Benchmark for C7H10N2O2 (P-1)

Volume: calculated: r2SCAN+rVV10 8.128 Å³/atom; PET-MAD-S 1.6+D3(BJ) (machine-learned potential) 8.334 Å³/atom | experiment: 8.66 Å³/atom (150 K, diffraction); 9.08 Å³/atom (diffraction); 9.67 Å³/atom (293 K, diffraction)